zinc-blende GaSb (F-43m); DFT (r2SCAN); length of lattice vector a: 6.132 Å; mass density: 5.516 g/cc; average nearest-neighbor distance: 2.655 Å; distance from gallium to the closest atom in its first coordination shell: 2.655 Å; longest Ga bond length in the first coordination shell: 2.655 Å [expt.: a = 6.096 Å (zincblende, 298 K), density 5.6137 g/cm³ (single crystal, 298 K)]
Ag2Au2SnPbO4 (C2), +0.5% biaxial strain in the (001) plane; DFT (r2SCAN); length of lattice vector a: 8.431 Å; unit cell dimension b: 9.149 Å; c: 6.059 Å; mass density: 9.508 g/cc; average nearest-neighbor distance: 2.096 Å; distance from oxygen to the closest atom in its first coordination shell: 2.041 Å
zinc-blende BeS, -1% biaxial strain in the (111) plane; DFT (r2SCAN); length of lattice vector a: 4.847 Å; mass density: 2.397 g/cc; average nearest-neighbor distance: 2.095 Å; distance from beryllium to the closest atom in its first coordination shell: 2.095 Å; longest Be bond length in the first coordination shell: 2.110 Å; relative change in the (111) interplanar spacing: 0.378 % [expt.: unstrained BeS (cubic, F-43m): density 2.36 g/cm³ (298 K); unstrained BeS (sphalerite, F-43m): a = 4.865 Å (298 K)]
Ba3Sc2ZrO9 (P-3m1), +4.5% biaxial strain in the (11-20) plane; DFT (r2SCAN); length of lattice vector a: 6.073 Å; c: 7.592 Å; mass density: 5.264 g/cc; average nearest-neighbor distance: 2.268 Å; distance from scandium to the closest atom in its first coordination shell: 2.110 Å; longest Sc bond length in the first coordination shell: 2.231 Å
HfZr2S5Se (P3m1); r²SCAN+D3(BJ); length of lattice vector a: 3.676 Å; c: 17.74 Å; mass density: 4.801 g/cc; average nearest-neighbor distance: 2.569 Å
InAl2P3 (Imm2), +1.2% biaxial strain in the (001) plane; DFT-PBEsol; length of lattice vector a: 4.003 Å; unit cell dimension b: 12.01 Å; c: 5.526 Å; mass density: 3.273 g/cc; average nearest-neighbor distance: 2.397 Å; distance from indium to the closest atom in its first coordination shell: 2.526 Å
K2Li2TiSe4 (C222); DFT (r2SCAN); length of lattice vector a: 6.090 Å; unit cell dimension b: 13.27 Å; c: 6.059 Å; mass density: 3.091 g/cc; average nearest-neighbor distance: 2.671 Å; distance from potassium to the closest atom in its first coordination shell: 3.500 Å
Ta5Ni (P-1); DFT (r2SCAN); length of lattice vector a: 3.316 Å; unit cell dimension b: 5.390 Å; c: 6.263 Å; mass density: 15.82 g/cc; average nearest-neighbor distance: 2.761 Å; average bond length from Ni to its 8 closest atoms: 2.760 Å
LaPtPdIn (R3m); DFT (r2SCAN); length of lattice vector a: 4.644 Å; c: 14.35 Å; mass density: 10.32 g/cc; average nearest-neighbor distance: 2.828 Å
TaAg2Cu3 (P4mm); DFT (r2SCAN); length of lattice vector a: 2.810 Å; c: 11.00 Å; mass density: 11.23 g/cc; average nearest-neighbor distance: 2.619 Å; distance from silver to the closest atom in its first coordination shell: 2.702 Å; longest Ag bond length in the first coordination shell: 3.273 Å
L12 NbRu3 (Pm-3m); DFT (r2SCAN); length of lattice vector a: 3.872 Å; mass density: 11.34 g/cc; average nearest-neighbor distance: 2.738 Å; distance from niobium to the closest atom in its first coordination shell: 2.738 Å; longest Nb bond length in the first coordination shell: 2.738 Å
Hg6ZnS2Se5 (R3m); DFT (r2SCAN); length of lattice vector a: 4.260 Å; c: 73.53 Å; mass density: 7.449 g/cc; average nearest-neighbor distance: 2.578 Å; distance from zinc to the closest atom in its first coordination shell: 2.448 Å; longest Zn bond length in the first coordination shell: 2.551 Å
ordered Sn0.0625Ge0.75Si0.1875 (P3m1), -1.5% biaxial strain in the (0001) plane; DFT (r2SCAN); length of lattice vector a: 3.949 Å; c: 26.53 Å; mass density: 4.980 g/cc; average nearest-neighbor distance: 2.426 Å; distance from silicon to the closest atom in its first coordination shell: 2.393 Å; longest Si bond length in the first coordination shell: 2.418 Å
CaZrN2 (R-3m), +1% biaxial strain in the (0001) plane; DFT (r2SCAN); length of lattice vector a: 3.347 Å; c: 16.75 Å; mass density: 4.884 g/cc; average nearest-neighbor distance: 2.330 Å; distance from calcium to the closest atom in its first coordination shell: 2.508 Å; longest Ca bond length in the first coordination shell: 2.508 Å
Ti4SiC2As (P-6m2); DFT (r2SCAN); length of lattice vector a: 3.130 Å; c: 12.34 Å; mass density: 5.052 g/cc; average nearest-neighbor distance: 2.268 Å
PdPt5Ag2 (Immm); DFT (r2SCAN); length of lattice vector a: 5.534 Å; unit cell dimension b: 5.553 Å; c: 8.112 Å; mass density: 17.29 g/cc; average nearest-neighbor distance: 2.767 Å; distance from silver to the closest atom in its first coordination shell: 2.767 Å
Na2PbSnCl6 (R3), -1% uniaxial strain along [0001]; DFT (r2SCAN); length of lattice vector a: 7.315 Å; c: 18.48 Å; mass density: 3.400 g/cc; average nearest-neighbor distance: 2.728 Å; distance from chlorine to the closest atom in its first coordination shell: 2.702 Å; longest Cl bond length in the first coordination shell: 3.061 Å
InAl2N3 (P-3m1), -0.8% uniaxial strain along [11-20]; DFT (r2SCAN); length of lattice vector a: 3.002 Å; c: 7.460 Å; mass density: 6.047 g/cc; average nearest-neighbor distance: 2.086 Å; distance from indium to the closest atom in its first coordination shell: 2.263 Å; longest In bond length in the first coordination shell: 2.272 Å
B2 NiAl (Pm-3m); DFT-PBEsol; length of lattice vector a: 2.863 Å; mass density: 6.065 g/cc; average nearest-neighbor distance: 2.479 Å; average bond length from Ni to its 8 closest atoms: 2.479 Å [expt.: a = 2.887 Å (298 K), density 5.98 g/cm³ (B2)]
Mo3S2SeTe3 (Cm), at 6 GPa; r²SCAN+D3(BJ); length of lattice vector a: 12.73 Å; unit cell dimension b: 3.320 Å; c: 10.23 Å; mass density: 7.525 g/cc; average nearest-neighbor distance: 2.493 Å
SeF4 (P21), at 1 GPa; rVV10 (remark: doubtful); length of lattice vector a: 5.091 Å; c: 5.510 Å; relative volume change: -6.558 %
CaPd2Sn (R-3m), +1.5% uniaxial strain along [1-100]; DFT (r2SCAN); length of lattice vector a: 4.642 Å; c: 13.94 Å; mass density: 7.200 g/cc; average nearest-neighbor distance: 2.751 Å; distance from tin to the closest atom in its first coordination shell: 2.709 Å; longest Sn bond length in the first coordination shell: 2.747 Å
ZrTaSnSe6 (P3m1); r²SCAN+rVV10; length of lattice vector a: 3.704 Å; c: 18.65 Å; mass density: 6.481 g/cc; average nearest-neighbor distance: 2.663 Å
HfNiAs (P63/mmc); DFT-PBEsol; length of lattice vector a: 3.854 Å; c: 7.146 Å; mass density: 11.28 g/cc; average nearest-neighbor distance: 2.435 Å
ordered AlP0.5Sb0.5 (R3m), +0.75% uniaxial strain along [0001]; hybrid DFT (HSE06); length of lattice vector a: 4.104 Å; c: 40.79 Å; mass density: 3.462 g/cc; average nearest-neighbor distance: 2.472 Å; distance from aluminum to the closest atom in its first coordination shell: 2.381 Å; longest Al bond length in the first coordination shell: 2.669 Å
MoAs2 (C2/m), at 20 GPa; DFT (r2SCAN); length of lattice vector a: 8.813 Å; unit cell dimension b: 3.179 Å; c: 7.510 Å; mass density: 8.904 g/cc; average nearest-neighbor distance: 2.459 Å; distance from molybdenum to the closest atom in its first coordination shell: 2.499 Å [expt.: MoAs2 (monoclinic OsGe2-type, C2/m): a = 9.062, b = 3.296, c = 7.715 Å (C12/m1 setting, powder XRD, on the paper's own axes)]
rutile MgF2 (P42/mnm); DFT-PBEsol; length of lattice vector a: 4.625 Å; c: 3.055 Å; mass density: 3.166 g/cc; average nearest-neighbor distance: 1.984 Å [expt.: a = 4.621, c = 3.052 Å (rutile), density 3.177 g/cm³ (tetragonal, single crystal, 298 K)]
Nb2CSeTe (Cm); r²SCAN+D3(BJ); length of lattice vector a: 5.816 Å; unit cell dimension b: 3.364 Å; c: 9.363 Å; mass density: 7.332 g/cc; average nearest-neighbor distance: 2.435 Å; average bond length from Se to its 3 closest atoms: 2.613 Å
Cs2PbCl2At2 (I4/mmm), -1% uniaxial strain along [110]; DFT (r2SCAN); length of lattice vector a: 5.717 Å; c: 19.49 Å; mass density: 5.025 g/cc; average nearest-neighbor distance: 3.244 Å; distance from astatine to the closest atom in its first coordination shell: 3.293 Å; longest At bond length in the first coordination shell: 3.293 Å
Bi2Se2Te (C2/m); r²SCAN+D3(BJ); length of lattice vector a: 7.335 Å; unit cell dimension b: 4.234 Å; c: 10.24 Å; mass density: 7.564 g/cc; average nearest-neighbor distance: 2.940 Å; average bond length from Se to its 3 closest atoms: 2.867 Å [expt.: Bi2Se2Te (skippenite, R-3m): density 7.94 g/cm³ (calculated from X-ray cell)]
Na4HgP2 (R-3m); DFT (r2SCAN); length of lattice vector a: 4.970 Å; c: 25.53 Å; mass density: 3.234 g/cc; average nearest-neighbor distance: 2.688 Å [expt.: a = 5.008, c = 25.447 Å (diffraction)]
TiSiO4 (I-4), +1.5% biaxial strain in the (001) plane; DFT-PBEsol; length of lattice vector a: 5.662 Å; c: 7.710 Å; mass density: 1.881 g/cc; average nearest-neighbor distance: 1.655 Å; longest O bond length in the first coordination shell: 1.799 Å; relative change in the (001) interplanar spacing: -2.272 %